Experiment gives unstrained CaPdF6 (R-3) a volume of 14.18 Å³/atom (diffraction). vdW-DF-cx gives CaPdF$_{6}$ [Fm$\bar{3}$m, No. 225] (+3% biaxial strain in the (111) plane) a volume of 18.2 A^3/atom.